First-principles data

According to r2SCAN, CuRu2O6 in P42/mnm has a mean atomic volume of 10.3 Å³ per atom.

According to PBE, Li7ZnSi in P-3m1 has a mean atomic volume of 15.7 Å³ per atom.

According to r2SCAN+rVV10, BaPt2O3 in Cmmm has a mean atomic volume of 16.2 Å³ per atom.

According to r2SCAN+rVV10, LiTiCl4 in Fmmm has a mean atomic volume of 21.4 Å³ per atom.

At the r2SCAN level, LiNi3B2 in P6222 shows a mean atomic volume of 9.5 Å³ per atom.

According to r2SCAN, NdPd4Sb12 in Im-3 has a mean atomic volume of 25.7 Å³ per atom.

At the PBE level, PdAu3Bi2 in R-3m shows a mean atomic volume of 21.5 Å³ per atom.

According to HSEsol, LiBaBSe3 in P212121 has a mean atomic volume of 23.5 Å³ per atom.

At the r2SCAN level, full-Heusler Co2MnSb shows a mean atomic volume of 13.3 Å³ per atom.

At the r2SCAN+rVV10 level, ZrBBi in P-3m1 shows a mean atomic volume of 19.3 Å³ per atom.

According to HSE06, lutetium tellurate (Lu2TeO6) in Pnnm has a mean atomic volume of 14.4 Å³ per atom.

According to r2SCAN+rVV10, Nd(OH)3 in P63/m has a mean atomic volume of 9.4 Å³ per atom.

According to r2SCAN, normal spinel magnesium indate has a mean atomic volume of 12.8 Å³ per atom.

According to r2SCAN, LiNi3O4 in Immm has a mean atomic volume of 8.7 Å³ per atom.

At the PBE level, matlockite-type bismuthyl bromide shows a mean atomic volume of 24.6 Å³ per atom. Experiment gives it a volume of 20.64 Å³/atom (diffraction).

According to r2SCAN+rVV10, K3La5As6 in R3 has a mean atomic volume of 29.0 Å³ per atom.